Crystal; Symmetry; Theory; Remark; Magnetization M [Bohr magnetons per atom]; experiment
Ti4AgN2; Cmcm; r2SCAN meta-GGA; -; 0.00; -
GaAu₅Mg₂; No. 55; r2SCAN meta-GGA; -; 0.00; -
MnFe4SiB2; I4/mcm; r2SCAN meta-GGA; -; 1.38; MnFe4SiB2 (alloy, tetragonal Cr5B3 type, I4/mcm): saturation moment per atom = 1.065 μB (5 K, SQUID magnetometry)
GdBiS3; Pnma; r2SCAN meta-GGA; the magnetic order is undecided; 0.00; -